Simulation summary

## CdMgO6Sn2 (R3, #146), -2.4% biaxial strain in the (11-20) plane
PBE results
volume: 12 Å³ per atom

## MoO6Re (P6/mmm, #191)
PBEsol results
remark: doubtful
density of states within about 0.4 eV of the Fermi level: 0.238 states/eV per atom

## MoSe5Te3W3 (Pm, #6), +5.4% shear strain between [010] and [001]
PBE results
calculated smallest direct gap: 0.771 eV

## In2GaAlN4 (P3m1), P3m1 order with 10% unlike pairs
WC results
remark: doubtful: it includes the strain energy of another functional's geometry
formation energy: -0.6 eV per atom

## O6RuSnSr2 (C2/m, #12), -1% uniaxial strain along [100]
PBEsol results
density of states within about 0.2 eV of the Fermi level: 0.485 states/eV per atom
spin polarisation near the Fermi level: -99.13 %
largest spin moment on one atom: 1.370 μB
energy relative to the unstrained cell: 0.745 meV/atom
uniaxial stress, positive in tension: -1.802 GPa

## AgAl (Pm, #6)
r²SCAN results
volume: 16 Å³ per atom
observed: AgAl (R-3m): volume = 17.18 Å³/atom (diffraction)

## NSr2 (R-3m, #166), +2.4% uniaxial strain along [0001], other dimensions held
WC results
density of states within about 0.2 eV of the Fermi level: 0.276 states/eV per atom
mean Fermi velocity: 5.365 10⁵ m/s
energy relative to the unstrained cell: 2.817 meV/atom
uniaxial stress, positive in tension: 1.353 GPa

## inverse Heusler CoMn2Sb
PBEsol results
volume: 13 Å³ per atom

## O3SrTi (Amm2, #38), +1.5% uniaxial strain along [001]
PBE results
lattice constant a: 3.912 Å
lattice constant b: 5.592 Å
lattice constant c: 5.696 Å
density: 4.890 g/cm³
mean distance to the nearest neighbour: 2.051 Å
shortest distance from Sr to its first shell of neighbours: 2.674 Å
observed: unstrained O3SrTi (perovskite, Pm-3m): density = 5.12 g/cm³ (from unit-cell volume)

## CoHfNiY (Pmc2_1, #26), +0.8% uniaxial strain along [100]
PBEsol results
density of states within about 0.2 eV of the Fermi level: 0.731 states/eV per atom
energy relative to the unstrained cell: 0.153 meV/atom
uniaxial stress, positive in tension: 0.462 GPa

## Al2Co (P4/mmm, #123)
PBEsol results
density of states within about 0.4 eV of the Fermi level: 0.453 states/eV per atom
highest zone-centre vibration of the computed cell: 420.4 cm⁻¹

## Cs2SrSnCl6 (P4/mmm)
PET-OMAD-S (machine-learned potential) results
remark: without LO-TO splitting
highest zone-center phonon: 255 cm⁻¹